{"formula": "RbNaTa2O6", "sg": "Fm-3m", "xc": "MACE-MPA-0+D3(BJ) (machine-learned potential)", "volume [Å³/atom]": 12.9}
{"formula": "ZrNi2Sn", "sg": "P63/mmc", "xc": "WC", "volume [Å³/atom]": 15.6, "measured": "ZrNi2Sn (Fm-3m): volume 15.45 Å³/atom (diffraction)"}